1. Ti2Co21B6 (Fm-3m): r2SCAN (remark: the magnetic order is undecided) maximum magnetic moment on an individual atom 2.11 Bohr magnetons, magnetization 1.06 T, magnitude of the spin polarisation of the Fermi-level density of states 42 %
2. Ac3Co2NbO9 (P21/c): r²SCAN+U maximum magnetic moment on an individual atom 2.57 Bohr magnetons, magnetization 0.00 T, lowest energy among non-FM spin configurations, referenced to FM -53 meV per magnetic atom
3. tetragonal Na2CuOsO6 (I4/m, #87): r²SCAN+U maximum magnetic moment on an individual atom 0.67 Bohr magnetons, magnetization 0.00 T, lowest energy among non-FM spin configurations, referenced to FM -40.1 meV per magnetic atom
4. Ta2MnB2 (P4/mbm): r2SCAN maximum magnetic moment on an individual atom 1.36 Bohr magnetons, magnetization 0.00 T, magnitude of the spin polarisation of the Fermi-level density of states 0.00 %, lowest energy among non-FM spin configurations, referenced to FM -27 meV per magnetic atom
5. CrB4O6N (P63/m): r²SCAN+U maximum magnetic moment on an individual atom 2.42 Bohr magnetons, magnetization 0.00 T, lowest energy among non-FM spin configurations, referenced to FM -57 meV per magnetic atom
6. monoclinic Nb2Cr2C3 (C2/m, #12): r2SCAN maximum magnetic moment on an individual atom 1.20 Bohr magnetons, magnetization 0.00 T, magnitude of the spin polarisation of the Fermi-level density of states 0.00 %, lowest energy among non-FM spin configurations, referenced to FM -45 meV per magnetic atom
7. orthorhombic Sr2LaCu3O7 (Pmmm, #47): r2SCAN maximum magnetic moment on an individual atom 0.40 Bohr magnetons, magnetization 0.00 T, magnitude of the spin polarisation of the Fermi-level density of states 0.00 %, lowest energy among non-FM spin configurations, referenced to FM -20 meV per magnetic atom
8. trigonal GdAu3O6 (P-3m1, #164): HSE06 (remark: the magnetic order is undecided) maximum magnetic moment on an individual atom 6.88 Bohr magnetons, magnetization 0.56 T, lowest energy among non-FM spin configurations, referenced to FM 0.0 meV per magnetic atom
9. monoclinic SrCaVMoO6 (P2_1, #4): r2SCAN maximum magnetic moment on an individual atom 1.01 Bohr magnetons, magnetization 0.03 T, magnitude of the spin polarisation of the Fermi-level density of states 24 %
10. Mg9Ni16O32 (R3): r²SCAN+U maximum magnetic moment on an individual atom 1.65 Bohr magnetons, magnetization 0.13 T, lowest energy among non-FM spin configurations, referenced to FM -41 meV per magnetic atom
11. L21 Fe2TaGa: r2SCAN maximum magnetic moment on an individual atom 1.99 Bohr magnetons, magnetization 0.00 T, magnitude of the spin polarisation of the Fermi-level density of states 0.00 %, lowest energy among non-FM spin configurations, referenced to FM -14 meV per magnetic atom
12. cubic CdCr2Te4 (Fd-3m, #227): r2SCAN maximum magnetic moment on an individual atom 3.18 Bohr magnetons, magnetization 0.35 T, lowest energy among non-FM spin configurations, referenced to FM 18 meV per magnetic atom
13. ilmenite-type NiMnO3: r²SCAN+U maximum magnetic moment on an individual atom 2.57 Bohr magnetons, magnetization 0.25 T, lowest energy among non-FM spin configurations, referenced to FM -62 meV per magnetic atom [experiment: ordered moment 2.2 μB (for Mn, neutron diffraction), saturation magnetisation 0.126 T (ilmenite, 298 K)]
14. monoclinic Sr2YFeO6 (P2_1/c, #14): r²SCAN+U maximum magnetic moment on an individual atom 2.72 Bohr magnetons, magnetization 0.00 T, lowest energy among non-FM spin configurations, referenced to FM -9 meV per magnetic atom
15. monoclinic Ti2Nb4V4O11 (C2/m, #12): r²SCAN+U maximum magnetic moment on an individual atom 2.17 Bohr magnetons, magnetization 0.00 T, lowest energy among non-FM spin configurations, referenced to FM -221 meV per magnetic atom
16. monoclinic BiWO2 (P2/c, #13): r2SCAN (remark: the magnetic order is undecided) maximum magnetic moment on an individual atom 0.60 Bohr magnetons, magnetization 0.00 T, magnitude of the spin polarisation of the Fermi-level density of states 0.00 %
17. PdSiO2 (P63/mmc): r2SCAN (remark: the magnetic order is undecided) maximum magnetic moment on an individual atom 0.21 Bohr magnetons, magnetization 0.05 T, magnitude of the spin polarisation of the Fermi-level density of states 46 %, lowest energy among non-FM spin configurations, referenced to FM 0.0 meV per magnetic atom
18. tetragonal Fe4CoGa (P4/mmm, #123): r2SCAN maximum magnetic moment on an individual atom 2.92 Bohr magnetons, magnetization 1.99 T, magnitude of the spin polarisation of the Fermi-level density of states 43 %, lowest energy among non-FM spin configurations, referenced to FM 8 meV per magnetic atom
19. tetragonal Mn9As3Te4 (I-4m2, #119): r2SCAN (remark: the magnetic order is undecided) maximum magnetic moment on an individual atom 4.28 Bohr magnetons, magnetization 0.15 T, magnitude of the spin polarisation of the Fermi-level density of states 3 %, lowest energy among non-FM spin configurations, referenced to FM -347 meV per magnetic atom
20. orthorhombic GdNiO3: r²SCAN+U (remark: the magnetic order is undecided) maximum magnetic moment on an individual atom 6.86 Bohr magnetons, magnetization 1.72 T, lowest energy among non-FM spin configurations, referenced to FM 1 meV per magnetic atom [experiment: saturation moment per atom 1.5 μB (powder, in a saturating field, 2 K, magnetization to 14 T)]
21. rhombohedral Cu2VTe2 (R-3m, #166): r²SCAN+rVV10 maximum magnetic moment on an individual atom 2.47 Bohr magnetons, magnetization 0.00 T, lowest energy among non-FM spin configurations, referenced to FM -42 meV per magnetic atom
22. Al3V8(BO3)11 (R32): r2SCAN (remark: the magnetic order is undecided) maximum magnetic moment on an individual atom 1.59 Bohr magnetons, magnetization 0.39 T, lowest energy among non-FM spin configurations, referenced to FM 0.0 meV per magnetic atom
23. hexagonal V2NS (P6_3/mmc, #194): r2SCAN maximum magnetic moment on an individual atom 1.36 Bohr magnetons, magnetization 0.00 T, magnitude of the spin polarisation of the Fermi-level density of states 0.00 %, lowest energy among non-FM spin configurations, referenced to FM -128.9 meV per magnetic atom
24. triclinic Bi4Fe3CrO12 (P1, #1): r2SCAN maximum magnetic moment on an individual atom 3.78 Bohr magnetons, magnetization 0.09 T, lowest energy among non-FM spin configurations, referenced to FM -164 meV per magnetic atom
25. monoclinic Na2NiHfO4 (C2/c, #15): r²SCAN+U maximum magnetic moment on an individual atom 1.69 Bohr magnetons, magnetization 0.00 T, lowest energy among non-FM spin configurations, referenced to FM -1 meV per magnetic atom
26. tetragonal BaAcH4 (P4/mmm, #123): r2SCAN (remark: the magnetic order is undecided) maximum magnetic moment on an individual atom 0.02 Bohr magnetons, magnetization 0.03 T, magnitude of the spin polarisation of the Fermi-level density of states 11 %
27. tetragonal Pa2Se (P4/nmm, #129): r2SCAN (remark: the magnetic order is undecided) maximum magnetic moment on an individual atom 0.59 Bohr magnetons, magnetization 0.00 T, magnitude of the spin polarisation of the Fermi-level density of states 0.00 %, lowest energy among non-FM spin configurations, referenced to FM -4 meV per magnetic atom
28. orthorhombic NiIr2 (Pnma, #62): r2SCAN maximum magnetic moment on an individual atom 0.63 Bohr magnetons, magnetization 0.33 T, magnitude of the spin polarisation of the Fermi-level density of states 2 %, lowest energy among non-FM spin configurations, referenced to FM 16 meV per magnetic atom
29. tetragonal TiTaVO6 (P-42_1m, #113): r2SCAN (remark: the magnetic order is undecided) maximum magnetic moment on an individual atom 1.48 Bohr magnetons, magnetization 0.24 T, lowest energy among non-FM spin configurations, referenced to FM -1 meV per magnetic atom
30. Cu3Ga2VO6 (Cmcm): r²SCAN+U (remark: the magnetic order is undecided) maximum magnetic moment on an individual atom 1.55 Bohr magnetons, magnetization 0.17 T, lowest energy among non-FM spin configurations, referenced to FM 0.0 meV per magnetic atom
31. rhombohedral NbVO2 (R-3m, #166): r2SCAN maximum magnetic moment on an individual atom 1.07 Bohr magnetons, magnetization 0.09 T, magnitude of the spin polarisation of the Fermi-level density of states 18 %, lowest energy among non-FM spin configurations, referenced to FM -49 meV per magnetic atom
32. rhombohedral Sr9O7 (R-3m, #166): r²SCAN+rVV10 maximum magnetic moment on an individual atom 0.09 Bohr magnetons, magnetization 0.00 T, magnitude of the spin polarisation of the Fermi-level density of states 15 %, lowest energy among non-FM spin configurations, referenced to FM 4 meV per magnetic atom